Calculated properties

crystal, space group, system, theory, computed bandgap [eV], observed
RhTeBr, R3m, -, HSE06, 1.29, -
Y2InAlN4, C2/m, -, PBEsol, 1.50, -
FePd6Au, P4/mmm, -, PBEsol+DMFT, 0.00, -
VZrS2Se2, P-6m2, -, PBEsol+DMFT, 0.00, -
GaS, R-3m, at 4 GPa, HSE06+D3, 2.01, "GaS (3-layer polytype, R-3m): band gap 2.55 eV (film, room-temperature photoluminescence)"
LiO2Br, P4_2/ncm, -1.2% biaxial strain in the (001) plane, HSE06+D3, 3.11, -
Hg5MgS3Te3, P3m1, -, optB88-vdW, 0.00, -
Zr4O2SbS, P-6m2, +0.75% shear strain between [0001] and [1-100], LDA, 0.00, -